{"compound": "potassium niobium oxide (KNbO3)", "space_group": "Amm2", "system": "at 7.5 GPa", "method": "HSE", "volume [Å³/atom]": 12.3, "measured": "KNbO3 (Amm2) at ambient pressure: volume 12.94 Å³/atom (diffraction)"}
{"compound": "Hf5C4Se", "space_group": "R-3m", "method": "HISS", "volume [Å³/atom]": 13.8}
{"compound": "NbIrCuAl5", "space_group": "P3m1", "method": "TM", "volume [Å³/atom]": 15.3}
{"compound": "magnesium indium sulfide (MgIn2S4)", "space_group": "P63mc", "system": "+1% uniaxial strain along [1-100]", "method": "rev-vdW-DF2", "volume [Å³/atom]": 23.9, "measured": "unstrained MgIn2S4 (Fd-3m): volume 21.80 Å³/atom (diffraction)"}